{"compound": "triclinic NaNiSi3O8", "space_group": "P-1", "method": "DFT-r2SCAN", "total magnetic moment per atom [μ_B/atom]": 0.0}
{"compound": "trigonal MgGeN2", "space_group": "P3m1", "method": "PET-MAD-S 1.6 (machine-learned potential)", "bulk modulus [GPa]": 137}
{"compound": "TiN", "system": "+3% [001] uniaxial strain", "method": "GFN1-xTB (tight binding)", "V/N [Å³ per atom]": 9, "experiment": "unstrained TiN (Fm-3m): volume 9.51 Å³/atom (diffraction)"}
{"compound": "Co4N", "space_group": "Pm-3m", "system": "+2.25% shear strain between [001] and [110]", "method": "MACE-MPA-0 (machine-learned potential)", "strain energy Es [meV per atom]": 1.533, "shear stress component [GPa]": 2.174}
{"compound": "orthorhombic Cr3Nb2WN6", "space_group": "Cmmm", "method": "DFT-PBE", "total magnetic moment per atom [μ_B/atom]": 0.5}
{"compound": "YAgO2", "space_group": "P-6m2", "system": "started as P3m1", "method": "DFT-PBE", "D_calc [g/cm3]": 5.821, "mean nearest-neighbour distance [Å]": 2.321, "unit cell dimension a [Å]": 4.021, "c lattice constant [Å]": 4.662, "closest interatomic contact involving silver [Å]": 2.321}
{"compound": "rutile NiF2", "space_group": "P42/mnm", "system": "-0.8% biaxial strain in the (001) plane", "method": "DFT-PBEsol", "calculated bandgap [eV]": 1.1, "experiment": "unstrained NiF2 (P42/mnm): band gap 9.0 eV"}
{"compound": "monoclinic Ge2SiN4", "space_group": "Cc", "method": "HSE06@PBE", "calculated bandgap [eV]": 3.8}
{"compound": "Ti3B2Si", "space_group": "P63/mmc", "method": "DFT-PBEsol", "formation energy [eV atom⁻¹]": -0.5}
{"compound": "body-centered cubic Co", "method": "DFT-PBE", "remark": "doubtful: the cell is unstable against strain in DFT", "elastic modulus C11 [GPa]": 204.3, "elastic modulus C12 [GPa]": 205.3, "elastic modulus C44 [GPa]": 143.0}
{"compound": "monoclinic AgIn", "space_group": "C2/m", "method": "LDA (VWN)", "D(E) averaged from about 0.2 eV below to about 0.2 eV above EF [states/eV per atom]": 0.309, "average vF [10⁵ m/s]": 12.07}
{"compound": "Re3B", "space_group": "Cmcm", "system": "at 9 GPa", "method": "AM05", "D(E) averaged from about 0.2 eV below to about 0.2 eV above EF [states/eV per atom]": 0.534}
{"compound": "CdZn2Te3", "space_group": "C2221", "system": "+2.25% biaxial strain in the (100) plane, other dimensions held", "method": "revPBE+D3", "calculated bandgap [eV]": 1.0}
{"compound": "monoclinic CdZnW2O8", "space_group": "P2", "system": "biaxial ε∥ = -3%, (001) plane", "method": "DFT-PBEsol", "strain energy Es [meV per atom]": 15.23, "mean in-plane stress σ∥ (positive = tensile) [GPa]": -6.973}
{"compound": "monoclinic Ta2Nb4CN2", "space_group": "C2", "system": "-1% [001] uniaxial strain", "method": "DFT-PBEsol", "calculated bandgap [eV]": 0.0}
{"compound": "tetragonal Cs2PbSnI6", "space_group": "P4/m", "method": "SevenNet-l3i5 (machine-learned potential)", "bulk modulus [GPa]": 12}
{"compound": "orthorhombic Ga2TeS", "space_group": "Fmmm", "method": "DFT-PBEsol", "formation energy [eV atom⁻¹]": -0.3}
{"compound": "orthorhombic BaSnZr2O6", "space_group": "Pmm2", "method": "DFT-r2SCAN", "effective mass of electrons [m0]": 0.85}
{"compound": "L12 Pt3Ag", "method": "DFT-PBEsol", "softest optical mode frequency at q = 0 (negative if unstable) [cm-1]": 125.1}
{"compound": "rhombohedral ScAlGa2N4", "space_group": "R3m", "method": "optB88-vdW", "hole effective mass (harmonic mean over directions) [m0]": 0.683}
{"compound": "monoclinic In2GaPAs2", "space_group": "Cm", "system": "biaxial ε∥ = +2%, (001) plane", "method": "HSE06+D4", "remark": "doubtful: the step to a band edge, which was taken from another method's bands, may not hold here", "calculated bandgap [eV]": 0.6}
{"compound": "tetragonal Sc2MnS4Cl2", "space_group": "I4/mmm", "system": "+2.25% shear, axes [110] and [001]", "method": "DFT (LDA)", "remark": "doubtful: the average over energy may be far from the value at the Fermi level itself, and can even change the other way", "spin polarization near the Fermi level [%]": 85.78}
{"compound": "monoclinic Ta3SbO10", "space_group": "Pm", "system": "+0.75% [010] uniaxial strain", "method": "HSE06@PBE", "calculated bandgap [eV]": 2.5}
{"compound": "tetragonal TiCo2Al", "space_group": "P4/mmm", "system": "-2.4% [001] uniaxial strain", "method": "DFT-PBEsol", "mean lateral strain ε_lat [%]": 0.696}
{"compound": "monoclinic AgInCl4", "space_group": "C2/m", "method": "PET-OMAD-S+D3(BJ) (machine-learned potential)", "remark": "without LO-TO splitting", "highest optical phonon frequency at Γ [cm-1]": 295}
{"compound": "MnVAsSb", "space_group": "P3m1", "system": "at 4 GPa", "method": "DFT-PBEsol", "total magnetic moment per atom [μ_B/atom]": 0.8}
{"compound": "trigonal InGaAlN3", "space_group": "P3m1", "method": "PET-MAD-S 1.6+D3(BJ) (machine-learned potential)", "shear modulus (VRH average) [GPa]": 88.42, "VRH-averaged elastic modulus E [GPa]": 227.9, "elastic modulus C11 [GPa]": 320.1, "elastic modulus C12 [GPa]": 111.8, "elastic modulus C13 [GPa]": 91.44, "elastic modulus C33 [GPa]": 391.4}
{"compound": "rhombohedral Li4Cd2PbSn", "space_group": "R-3m", "method": "SevenNet-l3i5 (machine-learned potential)", "formation energy [eV atom⁻¹]": -0.3}
{"compound": "monoclinic Sn3Si5Ge8", "space_group": "Cm", "system": "Cm chemical order, 50% hetero-pairs", "method": "GFN1-xTB (tight binding)", "θD from elastic constants [K]": 305.4}
{"compound": "orthorhombic CoB", "space_group": "Pnma", "system": "under 20 GPa", "method": "DFT (LDA)", "remark": "doubtful", "D(E) averaged from about 0.2 eV below to about 0.2 eV above EF [states/eV per atom]": 0.136}
{"compound": "orthorhombic GeSiO4", "space_group": "Cmmm", "system": "-1.5% [100] uniaxial strain", "method": "PET-MAD-S 1.6+D3(BJ) (machine-learned potential)", "strain energy Es [meV per atom]": 3.129, "uniaxial tensile stress (negative in compression) [GPa]": -8.064}
{"compound": "YScSi2O7", "space_group": "C2", "system": "-1% biaxial strain in the (001) plane", "method": "CHGNet 0.3.0 (machine-learned potential)", "V/N [Å³ per atom]": 12}